Calculated properties

Task: estimate the a Pourbaix diagram (r2SCAN, with tabulated energies of ions and oxides) result for tetragonal TiPbO₃ (space group P4mm).
Answer: largest share of its atoms other than O and H that dissolve or leave as gas at pH 1 from −0.7 to 0.7 V 100 %, volume of the solids with oxygen that it turns into where it is least stable at pH 1 from −0.7 to 0.7 V, over its own 0.0 and largest driving force to decompose in water at pH 1 from −0.7 to 0.7 V 0.47 eV per atom

Task: estimate the a Pourbaix diagram (r2SCAN, with tabulated energies of ions and oxides) result for PdZr2O5 (space group Cmmm).
Answer: largest share of its atoms other than O and H that dissolve or leave as gas at pH 1 from −0.7 to 0.7 V 0.0 %, volume of the solids with oxygen that it turns into where it is least stable at pH 1 from −0.7 to 0.7 V, over its own 0.5 and largest driving force to decompose in water at pH 1 from −0.7 to 0.7 V 0.56 eV per atom

Task: estimate the a Pourbaix diagram (r2SCAN, with tabulated energies of ions and oxides) result for HgSiO₂ (space group P6/mmm).
Answer: largest share of its atoms other than O and H that dissolve or leave as gas at pH 1 from −0.7 to 0.7 V 100 %, volume of the solids with oxygen that it turns into where it is least stable at pH 1 from −0.7 to 0.7 V, over its own 0.0 and largest driving force to decompose in water at pH 1 from −0.7 to 0.7 V 0.32 eV per atom

Task: estimate the a Pourbaix diagram (r2SCAN+rVV10, with tabulated energies of ions and oxides) result for ε-GaSe.
Answer: largest share of its atoms other than O and H that dissolve or leave as gas at pH 1 from −0.7 to 0.7 V 100 %, volume of the solids with oxygen that it turns into where it is least stable at pH 1 from −0.7 to 0.7 V, over its own 0.0 and largest driving force to decompose in water at pH 1 from −0.7 to 0.7 V 1.36 eV per atom